Formula  Symmetry  Case  Theory  Remark  Result  experiment
TiRu2Ni2Al3  Cm, no. 8  -  HSE06  -  density of electronic states g(E) within roughly 0.4 eV on either side of the Fermi level 0.307 states/eV per atom  -
PtCo2RuAl4  I4/mmm, no. 139  -  r2SCAN  -  density of electronic states g(E) within roughly 0.4 eV on either side of the Fermi level 0.262 states/eV per atom; spin polarisation of the electronic states near the Fermi level 3.17 %; highest spin magnetic moment among all atomic sites 0.711 Bohr magnetons  -
Ta3O7F(010) slab  Cmmm, no. 65  5.3 Å film  HISS  -  E_vac − E_VBM 7.47 eV  -
Ti4Al3  -  thin film exposing the (0001) face, about 11 Å thick, with In for the outermost Al  r2SCAN  -  net spin moment 0.35 Bohr magnetons per atom  -
BaSrPt4GeSb3  I212121, no. 24  -  PBEsol  doubtful: the cell and its end members may not have kept one structure  energy relative to the composition-weighted average of Ba2Pt4GeSb3 and Sr2Pt4GeSb3 in their P-4m2 forms -0.196 meV atom⁻¹  -
Hf5CN4  I4/mmm, no. 139  -  r2SCAN  doubtful  density of electronic states g(E) within roughly 0.4 eV on either side of the Fermi level 0.248 states/eV per atom  -
hexagonal Cr2N(10-10) slab  -  8.2 Å film  PBEsol  -  surface formation energy 2.85 J/m^2  -
Ba5Au2O8  I4/mmm, no. 139  O_i (q = 0), 30-atom cell  r2SCAN  doubtful: the moment doesn't fit the electron count, so bands are partly filled on this k-mesh  M_tot per cell 1.606 Bohr magnetons; highest spin magnetic moment among all atomic sites 0.669 Bohr magnetons  -
half-Heusler HfPtPb(110) slab  -  11.3 Å film  PBEsol  -  surface formation energy 1.67 J/m^2  -
Cs2PdH4  I4/mmm, no. 139  -  HISS  -  incompressibility 12 GPa  -
Sc2I3  C2/m  neutral Sc vacancy (4-fold site), 30-atom cell  r2SCAN+D3(BJ)  doubtful  M_tot per cell 3 Bohr magnetons  -
Ti10FeSb5  C2  neutral Ti vacancy (15-fold site), 32-atom cell  PBEsol  -  density of electronic states g(E) within roughly 0.4 eV on either side of the Fermi level 1.034 states/eV per atom; highest spin magnetic moment among all atomic sites 0.000 Bohr magnetons  -
PdAuAl4  -  (101) film, about 14 Å thick ({111} on the underlying cubic axes)  HSE06  -  work function φ 4.36 eV  -
HfCrN(100) slab  P4/nmm, no. 129  9.3 Å film  MS1  doubtful: it includes the strain energy of another functional's geometry  surface formation energy 2.69 J/m^2  -
Ta2WMo  F-43m  -  OFR2  -  density of electronic states g(E) within roughly 0.4 eV on either side of the Fermi level 0.746 states/eV per atom  -
MgRh5Zn4  P4/mmm  Ga substituting for Zn (site 2 of 2), 1 in 16  PBEsol  -  substitution energy -1.12 eV  -
V3Se4(010) slab  C2/m, no. 12  6.7 Å film  PBEsol  not the ground state; doubtful  mean nearest-neighbor separation 2.378 Å; vertical distance between the film's topmost and bottommost nuclei 5.724 Å; shortest interatomic distance d_min 2.326 Å  -
A15 Nb3Al  Pm-3n  Ni substituting for Al, 1 in 8  r2SCAN  -  density of electronic states g(E) within roughly 0.4 eV on either side of the Fermi level 1.159 states/eV per atom  -
ordered MgSe0.5Te0.5(110) slab  I-42d, no. 122  4.4 Å film  PBEsol  -  surface formation energy 0.36 J/m^2  -
YTi2Co3  P4/mmm, no. 123  -  AM05  -  density of electronic states g(E) within roughly 0.4 eV on either side of the Fermi level 0.862 states/eV per atom  -
Rh2O3(II)-type Al2O3  -  In_Al, 1 in 16  r2SCAN  doubtful: the cell isn't fully relaxed  substitution energy 4.47 eV  -
PtPdGe4  R-3m, no. 166  Ag_Pt, 1 in 4  PBEsol  -  substitution energy 1.83 eV  -
Hf4MnFe3(110) slab  P4/mmm, no. 123  11.0 Å film  LDA  doubtful: it includes the strain energy of another functional's geometry  surface formation energy 2.83 J/m^2  -
TaRu2(001) slab  I41/amd, no. 141  12.0 Å film  PET-OMAD-S (machine-learned potential)  -  surface formation energy 2.81 J/m^2  -
VW3Cr4  P4/mmm, no. 123  -  HSE06  -  density of electronic states g(E) within roughly 0.2 eV on either side of the Fermi level 0.473 states/eV per atom  -
inverse spinel NiFe2O4  Imma, no. 74  Ga_Ni, 1 in 4  r2SCAN+rVV10  doubtful: it includes the strain energy of another functional's geometry  substitution energy -2.21 eV  -
Sc2RuAgC  P4/mmm, no. 123  Au_Ru, 1 in 6  HSEsol  -  density of electronic states g(E) within roughly 0.4 eV on either side of the Fermi level 0.337 states/eV per atom  -
CoPtCu2  I4/mmm, no. 139  -  PET-OMat-S (machine-learned potential)  -  volume 12.7 Å^3/atom  -
Li3LaAs2  -  thin film exposing the (10-10) face, about 11 Å thick, with Ag for the outermost Li  HSEsol  -  E_vac − E_VBM 5.10 eV  -
Sc4TiIr5  P4/mmm, no. 123  -  MS-B86bl  doubtful: it includes the strain energy of another functional's geometry  E_form -0.94 eV per atom  -
K2CuO2  -  (110) film, about 11 Å thick (on the ordered crystal's own axes), with Ni for the outermost Cu  LDA  -  calculated energy band gap 0.00 eV  -
AcOCl  P4/nmm  -  MACE-MPA-0 (machine-learned potential)  -  volume 21.8 Å^3/atom  volume 21.31 Å³/atom (diffraction)